DFT results

| Crystal | Space group | System | Functional | Remark | Result | lab value |
|---|---|---|---|---|---|---|
| MgTe | F-43m | Sn substituting for Te, 1 in 27 | PBEsol+D3(BJ)-ATM | - | theoretical widest gap near the Fermi level 1.200 eV; theoretical gap between filled and empty levels 0.000 eV | undoped MgTe (F-43m): band gap 3.6 eV |
| MgSc2GeO6 | R3, No. 146 | Y substitutional on Sc (site 1 of 2), 1/14 substitution | SCAN0 | - | theoretical widest gap near the Fermi level 7.376 eV; theoretical gap between filled and empty levels 7.376 eV | - |
| Al5As3Se3 | Pm | neutral H interstitial, 33-atom cell | r2SCAN | - | theoretical widest gap near the Fermi level 2.060 eV; theoretical gap between filled and empty levels 0.000 eV | - |
| Mg2OS | Pmmn, No. 59 | As substitutional on S, 1/8 substitution | DD-RSH-CAM | - | theoretical widest gap near the Fermi level 2.233 eV; theoretical gap between filled and empty levels 2.109 eV; net spin moment of the cell 1 μB; largest spin moment on one atom 0.335 μB | - |
| In4Al3P4As3 | P1, No. 1 | - | HSE06 | - | theoretical widest gap near the Fermi level 1.829 eV; theoretical gap between filled and empty levels 1.829 eV | - |
| Rb2NiBr4Cl2 | I4/mmm, No. 139 | neutral interstitial Ni, 36-atom simulation cell | HSE06 | doubtful: the moment doesn't fit the electron count, so bands are partly filled on this k-mesh | theoretical widest gap near the Fermi level 0.394 eV; theoretical gap between filled and empty levels 0.000 eV; net spin moment of the cell 0.500 μB; largest spin moment on one atom 1.445 μB | - |
| POF | P21 | - | r2SCAN+D3(BJ) | - | theoretical widest gap near the Fermi level 4.275 eV; theoretical gap between filled and empty levels 4.275 eV | - |
| ordered In0.375Ga0.625P0.875As0.125 | Pmm2, No. 25 | neutral In vacancy (site 1 of 3), 32-atom simulation cell | r2SCAN | doubtful: the moment doesn't fit the electron count, so bands are partly filled on this k-mesh | theoretical widest gap near the Fermi level 0.772 eV; theoretical gap between filled and empty levels 0.000 eV | - |
| ordered Mg0.375Zn0.625Se0.5Te0.5 | Pm, No. 6 | - | HSE06 | - | theoretical widest gap near the Fermi level 2.048 eV; theoretical gap between filled and empty levels 2.048 eV | - |
| HfSiO4 | I41/amd, No. 141 | Pb substitutional on Hf, 1/6 substitution | HSE06 | - | theoretical widest gap near the Fermi level 3.441 eV; theoretical gap between filled and empty levels 3.441 eV | undoped HfSiO4 (amorphous): band gap 6.0 eV |
| LaSF | Pnma, No. 62 | Cl substitutional on F, 1/8 substitution | r2SCAN | - | theoretical widest gap near the Fermi level 3.264 eV; theoretical gap between filled and empty levels 3.264 eV | undoped LaSF (P4/nmm): band gap 2.71 eV (powder, diffuse reflectance) |
| ordered BeSiP0.5As1.5 | C2, No. 5 | Ge substitutional on As (site 1 of 2), Ge doping level: 16.7% | LDA (VWN) | - | theoretical widest gap near the Fermi level 0.326 eV; theoretical gap between filled and empty levels 0.000 eV | - |
| In3Ga2Al2As7 | I-4m2, No. 119 | Hg substitutional on Al, 1/4 substitution | r2SCAN | - | theoretical widest gap near the Fermi level 0.504 eV; theoretical gap between filled and empty levels 0.000 eV | - |
| MgZn2WO6 | R3, No. 146 | In substitutional on Zn (3-fold site), 1/8 substitution | PBEsol | doubtful: the moment doesn't fit the electron count, so bands are partly filled on this k-mesh | theoretical widest gap near the Fermi level 2.559 eV; theoretical gap between filled and empty levels 0.000 eV | - |
| ordered Cs1.5Li1.5As | R-3m, No. 166 | - | HSE06 | - | theoretical widest gap near the Fermi level 1.708 eV; theoretical gap between filled and empty levels 1.708 eV | - |
| ScZn2SbO6 | R3, No. 146 | neutral Sb antisite on the Sc site, 40-atom simulation cell | HSE06 | - | theoretical widest gap near the Fermi level 2.723 eV; theoretical gap between filled and empty levels 2.723 eV | - |
| ScIn2AlO6 | C2/m, No. 12 | - | r2SCAN | - | theoretical widest gap near the Fermi level 2.205 eV; theoretical gap between filled and empty levels 2.205 eV | - |
| B4PAs2Sb | R3m, No. 160 | - | PBEsol+D3 | - | theoretical widest gap near the Fermi level 0.567 eV; theoretical gap between filled and empty levels 0.567 eV | - |
| LaAuSTe | Pbcm, No. 57 | I substitutional on S, 1/8 substitution | r2SCAN+D3(BJ) | - | theoretical widest gap near the Fermi level 0.986 eV; theoretical gap between filled and empty levels 0.000 eV | - |
| enargite-type Cu3PS4 | - | I substitutional on S (site 2 of 3), I doping level: 12.5% | r2SCAN | - | theoretical widest gap near the Fermi level 0.237 eV; theoretical gap between filled and empty levels 0.000 eV | - |
| BeCdGeO4 | I-4 | Bi substituting for Ge, 1 in 5 | GW (G0W0 from r2SCAN) | doubtful | theoretical widest gap near the Fermi level 1.374 eV | - |
| Sr3Bi2S4Te2 | R-3m, No. 166 | K substitutional on Sr (site 2 of 2), 1/9 substitution | HSE06+D3(BJ) | - | theoretical widest gap near the Fermi level 1.376 eV; theoretical gap between filled and empty levels 0.000 eV | - |
| ordered MgS0.25Te0.75 | Pmn21, No. 31 | - | DSH | - | theoretical widest gap near the Fermi level 3.932 eV; theoretical gap between filled and empty levels 3.932 eV | - |
| Ga5AlP4As2 | Pm, No. 6 | - | r2SCAN | - | theoretical widest gap near the Fermi level 1.645 eV; theoretical gap between filled and empty levels 1.645 eV | - |
| Li2Ag2TiS4 | I-42m, No. 121 | Sb substitutional on Ti, 1/4 substitution | HSE06 | - | theoretical widest gap near the Fermi level 1.031 eV; theoretical gap between filled and empty levels 0.873 eV; net spin moment of the cell 1 μB; largest spin moment on one atom 0.151 μB | - |
| Cd5ZnSe5Te | Pmm2 | Ga substituting for Cd (site 5 of 5), 1 in 10 | r2SCAN | - | theoretical widest gap near the Fermi level 0.585 eV; theoretical gap between filled and empty levels 0.000 eV | - |
| delafossite CuAlO2 | R-3m, No. 166 | - | PBEsol0 | - | theoretical widest gap near the Fermi level 4.266 eV; theoretical gap between filled and empty levels 4.266 eV | - |
| KAcCl4 | P4/mmm, No. 123 | neutral K antisite on the Ac site, 24-atom simulation cell | PBEsol | - | theoretical widest gap near the Fermi level 4.772 eV; theoretical gap between filled and empty levels 0.000 eV | - |
| Cs2MnF2Cl4 | I4/mmm, No. 139 | - | DD-r2SCANH | - | theoretical widest gap near the Fermi level 3.203 eV; theoretical gap between filled and empty levels 3.203 eV; largest spin moment on one atom 2.996 μB | - |
| KScSeTe | R3m, No. 160 | neutral Te vacancy, 28-atom simulation cell | HSE06 | doubtful: the moment doesn't fit the electron count, so bands are partly filled on this k-mesh | theoretical widest gap near the Fermi level 1.381 eV; theoretical gap between filled and empty levels 0.000 eV; net spin moment of the cell 0.750 μB; largest spin moment on one atom 0.094 μB | - |
| ordered CuBS0.5Se1.5 | C2, No. 5 | - | HSE06 | - | theoretical widest gap near the Fermi level 2.359 eV; theoretical gap between filled and empty levels 2.359 eV | - |
| γ-GaSe | - | Zn substitutional on Se (site 2 of 2), 1/14 substitution | r2SCAN+D3(BJ) | - | theoretical widest gap near the Fermi level 0.570 eV; theoretical gap between filled and empty levels 0.423 eV | undoped GaSe (R3m): band gap 2.01 eV (295 K, photoluminescence peak) |